Calculated properties

At the r2SCAN+rVV10 level, CsRbCu₂TiO₄ (Ima2, orthorhombic) shows a calculated direct gap Eg^dir of 2.17 eV.
At the r2SCAN level, Li₄Sc₃Zr₇Ir₈Cu₃Sn₆Sb₄ (010) (Cm, monoclinic) shows a surface energy per unit area of 1.59 J m-2.
At the r2SCAN+U level, PbCu6MnW8O32 (P1) shows an E_f of -1.81 eV per atom.
According to r2SCAN, Er₃O₄I (P4/mmm, tetragonal) has a bulk modulus of 73 GPa.
According to r2SCAN, V₃₆Au₁₂C₂₅ (P31m, trigonal) has a D_calc of 9.13 g cm⁻³, a ΔE vs. competing phases of 27 meV per atom, an atomisation energy per atom of 5.99 eV per atom and a total DOS at the Fermi energy of 0.60 per eV per atom.
According to r2SCAN+rVV10, Pt₂ZnAl (114) (I4/mmm, tetragonal) has a work function Φ of 4.55 eV.
According to HSE06+D3, Ba₄Cu₂MgScO₅Te₂F (P4/nmm, tetragonal) has an E_f of -2.54 eV per atom.
At the r2SCAN level, V₆TcRh (114) (I4/mmm, tetragonal) shows a surface energy per unit area of 2.99 J m-2.
According to HSE06, zinc antimonite (ZnSb₂O₄) (P4₂/mbc, tetragonal) has a volume of 15.8 A^3/atom. In experiments on it, the volume is 15.28 Å³/atom (diffraction).
According to band alignment in G0W0 (on r2SCAN's bands), InGa₃(BO₃)₄ (011̄8) (R3̄, rhombohedral) has an IP (G0W0) of 9.88 eV and a depth of the G0W0 conduction band minimum below the vacuum level at the most stable surface of 3.07 eV.
At the r2SCAN+rVV10 level, Ba₇Bi₂Te₄ (102̄) (P1, triclinic) shows a surface energy per unit area of 0.54 J m-2.
At the PBEsol level, LiTa₂Ru₃ (P4/mmm, tetragonal) shows an E_f of -0.27 eV per atom.
According to r2SCAN, BPH (R3m, rhombohedral) has a volume of 11.2 A^3/atom.
At the a learned potential, on slabs that it relaxed and DFT didn't level, InGaBi2 (I-42d) (face: (0 0 1)) shows an average surface energy of the equilibrium crystal shape from slabs relaxed with a machine-learned potential rather than DFT of 0.47 J m-2, a fractional contribution of the dominant facet family to the Wulff surface area, using MLFF-relaxed rather than DFT-relaxed slabs of 38 %, a flatness of the equilibrium crystal shape from slabs relaxed with a machine-learning potential rather than DFT of 1.01, an equilibrium morphology elongation (slabs optimised with an ML potential, not with DFT) of 1, a sphericity of the equilibrium crystal shape from slabs relaxed with a machine-learning potential rather than DFT of 0.96 and a proportion of the equilibrium habit covered by {001} faces, based on MLP-relaxed slabs without DFT re-relaxation of 0.00 %.
At the r2SCAN+rVV10 level, Zn4In3Al3Sb2N12 (P1) shows a bulk modulus of 163 GPa.
According to r2SCAN, Mg₂PtGa (P6₃/mmc, hexagonal) has a D_calc of 7.35 g cm⁻³, a ΔE vs. competing phases of -77 meV per atom, an atomisation energy per atom of 3.69 eV per atom and a total DOS at the Fermi energy of 0.26 per eV per atom.
At the r2SCAN+rVV10 level, Au₂SiS₃ (C222, orthorhombic) shows a shear modulus of 12 GPa and an E-modulus of 31 GPa.
According to r2SCAN, GaAlSiS₄ (I222, orthorhombic) has a calculated direct gap Eg^dir of 3.40 eV.
According to an estimate of Ce³⁺'s light (r2SCAN+U ΔSCF and a learned potential's force constants), BaInI3 (Pnma) has an estimated Stokes shift of the Ce³⁺ emission of 0.08 eV and an est. emission FWHM per band (Ce³⁺ doublet, 300 K) of 108 meV.
At the G0W0 with spin-orbit coupling level, MgGaON (Pca2₁, orthorhombic) shows a calculated band gap of 4.07 eV.
At the r2SCAN level, scheelite-type rubidium perrhenate (114) shows a surface energy per unit area of 0.21 J m-2.
According to RPBE, the (01-12) surface of YScSeS (R3m) (remark: on the Y side of (01−12), next to Sc and Y) has an activation barrier Ea for dissociating gaseous N₂ on the surface, calculated with the RPBE functional of 0.24 eV, a dissociation barrier of adsorbed N₂ (RPBE) of 1.61 eV, a RPBE energy of the N₂ dissociation transition state relative to the gas-phase molecule and clean surface of 0.24 eV and an E_ads(dissociated N₂, adjacent fragments, RPBE) of -3.99 eV.
According to r2SCAN+rVV10, half-Heusler NbCoSb (F-43m) has a site magnetic moment (max.) of 0.62 Bohr magnetons, a magnetization of 0.22 T, a magnitude of the spin polarisation P at the Fermi energy of 90 % and an E(lowest non-FM order) − E(FM) of 18 meV per magnetic atom.
At the r2SCAN level, ZrGa₂ (112̄0) (P6₃/mmc, hexagonal) shows an energy of hydrogen adsorption with the regularized-restored SCAN (r²SCAN) functional of -0.58 eV.
According to r2SCAN+rVV10, Pr3NiTe (P21/m) has a D_calc of 6.97 g cm⁻³, a ΔE vs. competing phases of 19 meV per atom and a total DOS at the Fermi energy of 0.90 per eV per atom.
At the r2SCAN level, AuTaN2 (P-1) shows a magnetic moment per atom of 0.00 Bohr magnetons per atom.
According to r2SCAN, boron oxide-I has a shear modulus of 50 GPa and an E-modulus of 113 GPa. In the lab, B2O3 (amorphous) shows a Young's modulus of 17 GPa. In the lab, B2O3 (amorphous, glass) shows a shear modulus of 6.7 GPa (ultrasonic).
According to HSE06, K₂Mg₂AsP (P4mm, tetragonal) has a calculated band gap of 2.17 eV.
According to r2SCAN, the (310) surface of CaTaAsO6 (Pna21) has an E_vac − E_VBM of 7.08 eV.
According to HSE06, MnSbF9 (P-3) has a calculated direct gap Eg^dir of 4.85 eV and a calculated Eg^SOC of 4.84 eV.
According to the study of a defect (r2SCAN, against HSE06's band edges), a Ni substitutional on Cu (Ni_Cu) in Li₃CuS₂ (Ibam, orthorhombic) has a defect formation energy at mid-gap under the most favorable growth conditions of 1.08 eV.
At the HSE06 level, CsLiAl₄Sb₂Te₄ (Imm2, orthorhombic) shows a calculated direct gap Eg^dir of 1.81 eV and a calculated Eg^SOC of 1.65 eV.